Li3AgCl4 in R3m, No. 160 by WC => orientationally averaged effective hole mass (harmonic average) 2.180 m_e, Voigt–Reuss–Hill shear modulus 4.25 GPa, modulus of elasticity (Hill average) 12.13 GPa, c11 31.49 GPa, c12 23.00 GPa
MgSn5Se6 in C2/m, No. 12 by MACE-MPA-0 (machine-learned potential) => ΔH_f -0.55 eV per atom
ZnO in I4/m, No. 87 by rigid-ion Morse (force field) => cell volume per atom 13.8 Å3/atom; vs experiment: ZnO (P63mc): volume 11.90 Å³/atom (293 K, diffraction)
C12H10N2Te2 in P1, No. 1, at 1.5 GPa by r2SCAN+D3(BJ) => longest C–neighbour distance in the first coordination sphere 1.496 Å, volume change -8.529 %
Zr2Ni4GaSb in P-3m1, No. 164 by MACE-MPA-0 (machine-learned potential) => cell volume per atom 15.4 Å3/atom
VWMoPd in P4mm, No. 99, P4mm order with 43% unlike pairs by SOGGA => N(E) within ~0.4 eV of E_F 0.690 states/eV per atom
Mo3C2 in Cmcm, No. 63 by DFT-PBEsol => cell volume per atom 11.1 Å3/atom
hcp Ar in P63/mmc, No. 194 by r2SCAN+D3(BJ) => conduction-band effective mass 0.57 m_e; vs experiment: Ar (solid, Fm-3m): electron mass 0.5 m_e (from Wannier series of Xe impurity, impurity exciton spectra)